HgPbTe₂ [P3m1, No. 156] / rev-vdW-DF2 / energy of formation: -0.1 eV/atom
Ag₃YB [Pm-3m, No. 221] / DFT (LDA) / energy of formation: 0.1 eV/atom
ordered CdS₀.₅Se₀.₅ [P4/mmm, No. 123] / r2SCAN+D4 (remark: doubtful: the gap is so narrow that the bands may be crossed or inverted) / theoretical band gap: 0.1 eV
15R-SiC, biaxially strained by -0.75% in the (0001) plane / DFT-PBEsol / hole mass (harmonic mean over directions): 0.714 m_e; vs experiment: unstrained SiC (6H, P63mc): hole mass 1 m_e (single overall value)
PdCo₄Fe₅ [P4/mmm, No. 123] / MS2 / net moment: 2.2 μB/atom
bcc Fe [Im-3m], +2.4% uniaxial strain along [001] / PET-OMat-S (machine-learned potential) / energy relative to the unstrained cell: 2.847 meV/atom / uniaxial stress, positive in tension: 3.282 GPa
Al₄P₂AsSb [P-42m, No. 111], uniaxial strain ε = -3.6% along [110] / MACE-MPA-0 (machine-learned potential) / energy relative to the unstrained cell: 9.968 meV/atom / uniaxial stress, positive in tension: -3.775 GPa
ordered NiGe₀.₂₅Si₀.₇₅ [R3, No. 146], biaxially strained by -2.25% in the (10-10) plane / PET-OMat-S (machine-learned potential) / volume: 12 Å³/atom
NaO₄I [I4₁/a, No. 88], uniaxial strain ε = +2.4% along [110] / HSE06@PBE / theoretical smallest direct gap: 4.013 eV
AlTlMg₂Cl₈ [Cmmm, No. 65] / PBE+D4 / theoretical band gap: 3.2 eV
FeB [I4₁/amd, No. 141] / MACE-MPA-0 (machine-learned potential) / volume: 8 Å³/atom; vs experiment: FeB (Pnma): volume 8.23 Å³/atom (300 K, diffraction)
ordered Mg₀.₅Zn₀.₅Se [P3m1, No. 156] / DFT-PBE / volume: 25 Å³/atom
gamma-TaNO, uniaxial strain ε = -1.6% along [100] / MACE-MPA-0 (machine-learned potential) / energy relative to the unstrained cell: 2.605 meV/atom / uniaxial stress, positive in tension: -3.793 GPa
Mn₂AgLiO₄ [P2/m, No. 10], ferromagnetic / DFT-HSE06 / net moment: 1.0 μB/atom
LuInGa2O6 [R3], -1.6% biaxial strain in the (0001) plane / PBEsol+D3 / mean electron mass: 0.26 m_e
cubic PbTiO3 [Pm-3m] / PET-OMAD-S (machine-learned potential) / volume: 12 Å³/atom; vs experiment: PbTiO3 (P4mm): volume 12.63 Å³/atom (diffraction)
B1 TaC, uniaxial strain ε = +1.5% along [001] / PET-MAD-S 1.6 (machine-learned potential) / volume: 11 Å³/atom; vs experiment: unstrained TaC (Fm-3m): volume 11.04 Å³/atom (diffraction)
ordered Ge₀.₄Si₀.₆ [Imm2, No. 44] / PET-OMat-S (machine-learned potential) / volume: 22 Å³/atom
NiCoB₂ [Pmn2₁, No. 31], uniaxial strain ε = -1% along [100] / PET-OMat-S (machine-learned potential) / energy relative to the unstrained cell: 0.681 meV/atom / uniaxial stress, positive in tension: -2.728 GPa
ordered AlP₀.₅As₀.₅ [R3m, No. 160] / MACE-MPA-0 (machine-learned potential) / volume: 22 Å³/atom
BiPd₄Li₂AsO₈ [P4mm, No. 99] / SevenNet-0 (machine-learned potential) / volume: 13 Å³/atom
NiSnNaF₆ [P321, No. 150] / PBE+U / volume: 14 Å³/atom
Al₂GaP₃ [P3m1, No. 156], in the unit cell of GaAl₂As₃ / revPBE+D3(BJ) / theoretical smallest direct gap: 1.651 eV
CdThSe₃ [Cmcm, No. 63] / SevenNet-l3i5 (machine-learned potential) / volume: 26 Å³/atom
In₂Te₅ [I4/m, No. 87] / DFT (LDA) / mean electron mass: 0.31 m_e
TiGe [F-43m, No. 216] / r2SCAN+rVV10 / theoretical band gap: 0.4 eV
Si5C3Ge2 [R3m], at 10 GPa / DFT-r2SCAN (remark: doubtful: the k-mesh, or the interpolation on it, may be too coarse) / density of states within about 0.2 eV of the Fermi level: 0.184 states/eV per atom
NbLiO₃ [C2/m, No. 12] / LAK / hole mass (harmonic mean over directions): 1.516 m_e
NiIrGeSi [Pmc2₁, No. 26] / DFT-PBE / volume: 14 Å³/atom
Mn₂CuAsSe₄ [Cm, No. 8] / MACE-MPA-0+D3(BJ) (machine-learned potential) / lowest optical phonon at the zone centre (negative if imaginary): 18.81 cm⁻¹
Ti₂ZrO₆ [C222, No. 21] / PBE0 / theoretical smallest direct gap: 6.140 eV
ordered Zr₀.₅Ti₀.₅Ge [Pmmn, No. 59] / DFT-PBE (remark: doubtful: it includes the strain energy of another functional's geometry) / energy of formation: -0.5 eV/atom